Q: What does PBE+D3 give for rhombohedral Al$_2$O$_3$ (space group #160) (+2.4% uniaxial strain along [0001]) (remark: doubtful)?
A: The volume per atom is 9.3 A^3/atom.
Experimentally, unstrained Al2O3 (R-3c) has a volume of 8.47 Å³/atom (diffraction).

Q: What does non-SCC DFTB (tight binding) give for w-BN (space group #186) (-1% uniaxial strain along [0001])?
A: The energy relative to the unstrained structure is 1.470 meV atom⁻¹ and the stress along the uniaxial loading direction (positive for tension) is -7.548 GPa.